## Sr2FeSeO6 (space group Fm-3m), constrained to the Sr2FeSO6 lattice
PBEsol results
largest local magnetic moment (spin contribution): 3.461 μ_B

## Ge2N2O (space group Cmc2_1), -1.5% axial strain along [001] at fixed cross-section
GLLB-SC results
harmonic average of the effective mass of holes over crystal directions: 1.689 m₀

## Ba2ZrNbO6 (space group Fm-3m)
PBE results
DOS within ~0.2 eV of EF: 0.223 states/eV per atom
Voigt–Reuss–Hill shear modulus: 86.63 GPa
VRH Young's modulus: 220.0 GPa
second-order elastic constant C11: 302.9 GPa
second-order elastic constant C12: 87.32 GPa
second-order elastic constant C44: 74.82 GPa

## full-Heusler CrCo2Al
MACE-MPA-0 (machine-learned potential) results
volume: 11.6 Å3/atom

## gallium arsenide (GaAs), -1.5% strain applied along the [111] axis
PBE results
volume: 23.5 Å3/atom
observed: unstrained GaAs (F-43m): volume = 22.59 Å³/atom (diffraction)

## ordered CdSe0.4Te0.6 (space group R3m)
PBE results
volume: 33.7 Å3/atom

## GaSi2 (space group P-3m1)
r2SCAN results
volume: 15.7 Å3/atom

## Cs3Cu8Se6 (space group C2/m), biaxially strained by -0.5% in the (001) plane
PBEsol results
remark: doubtful
DOS within ~0.4 eV of EF: 0.234 states/eV per atom

## CsGaRe2O6 (space group P4/mmm)
PBE results
magnetic moment per atom: 0.02 μB per atom

## ordered Hf0.2Ti0.8Se2 (space group P-3m1)
r2SCAN results
remark: doubtful: the average over energy may be far from the value at the Fermi level itself, and can even change the other way
DOS within ~0.4 eV of EF: 0.225 states/eV per atom

## PbSc2ZrO6 (space group P2_1/c), constrained to the CaSc2ZrO6 lattice
HSE06 results
theoretical band gap Eg: 2.07 eV

## Mn2AlB2 MAB phase (space group Cmmm), no spin
r2SCAN results
DOS within ~0.4 eV of EF: 0.465 states/eV per atom

## VHfCN (space group R3m), +2% axial strain along [1-100] at fixed cross-section
PET-OMat-S (machine-learned potential) results
E_strained − E_unstrained: 5.711 meV atom⁻¹
applied uniaxial stress (σ > 0 for tension): 8.613 GPa

## gallium phosphide (GaP), biaxially strained by +0.8% in the (001) plane
PBE results
volume: 21.0 Å3/atom
observed: unstrained GaP (F-43m): volume = 20.24 Å³/atom (diffraction)

## cubic barium zirconate, biaxially strained by -1.5% in the (001) plane
PBE0 results
theoretical band gap Eg: 5.41 eV
observed: unstrained BaZrO3 (cubic perovskite, Pm-3m): band gap = 5.3 eV

## InGaAlP3 (space group P3m1), -2.25% axial strain along [1-100] at fixed cross-section
GFN1-xTB (tight binding) results
E_strained − E_unstrained: 4.495 meV atom⁻¹
applied uniaxial stress (σ > 0 for tension): -2.824 GPa

## Pt2Ni2SiGe3 (space group Pm), +1.5% biaxial strain in the (001) plane
PBE results
DOS within ~0.2 eV of EF: 0.344 states/eV per atom
E_strained − E_unstrained: 4.124 meV atom⁻¹
mean biaxial stress (tension positive): 2.945 GPa

## Ga2Al2Sb3P (space group P3m1), +3% biaxial strain in the (0001) plane
PBEsol results
E_strained − E_unstrained: 17.76 meV atom⁻¹
mean biaxial stress (tension positive): 3.489 GPa

## CoMnAs2 (space group Pmn2_1), under an applied pressure of 16 GPa
PBEsol results
theoretical band gap Eg: 0.00 eV

## ordered Ru2Si0.5Ge0.5 (space group P-6m2)
PET-OMat-S (machine-learned potential) results
volume: 13.8 Å3/atom

## GaBAs2 (space group P-4m2), at 4 GPa
PET-OMat-S (machine-learned potential) results
volume: 17.8 Å3/atom

## In3BP2As2 (space group Pmm2)
r2SCAN results
volume: 22.9 Å3/atom

## Ni5Cu3Al4 (space group P3m1), under an applied pressure of 10 GPa
PBEsol results
volume: 11.0 Å3/atom

## ordered Pd2Si0.5Ge0.5 (space group P-6m2)
RPBE results
DOS within ~0.2 eV of EF: 0.508 states/eV per atom

## InGaAl4N6 (space group P3m1)
PBE results
theoretical band gap Eg: 1.46 eV

## VFe (space group Pm-3m)
PBEsol results
bulk modulus B0: 236 GPa
observed: bulk modulus = 176 GPa (ultrasonic pulse-echo)

## CuPt-ordered GaAlAs2 (space group R3m), -1.5% uniaxial strain along [1-100]
PBE results
lattice parameter a: 4.027 angstrom
lattice constant c: 19.96 angstrom
theoretical density: 4.337 g/cm³
mean NN distance: 2.475 angstrom
shortest Ga–neighbor distance in the first coordination shell: 2.480 angstrom
first-shell Ga bond distance (max.): 2.498 angstrom

## Pt3NiGe2Si2 (space group Pm), biaxially strained by -4.5% in the (001) plane
LDA results
DOS within ~0.2 eV of EF: 0.332 states/eV per atom

## ordered W0.25Mo0.75Te2 (space group Imm2), +1.5% axial strain along [001] at fixed cross-section
rVV10 results
harmonic average of the effective mass of holes over crystal directions: 1.368 m₀
E_strained − E_unstrained: 2.092 meV atom⁻¹
applied uniaxial stress (σ > 0 for tension): 1.655 GPa

## TaW3S4Se4 (space group P3m1)
PBE results
remark: doubtful
DOS within ~0.4 eV of EF: 0.189 states/eV per atom

## Ba2Ag2CSe (space group P-6m2), under an applied pressure of 1.5 GPa
PBEsol results
volume: 23.7 Å3/atom

## ordered Hf0.25Zr0.25Ti0.5O2 (space group Cmm2)
SevenNet-0 (machine-learned potential) results
E_form: -3.24 eV/atom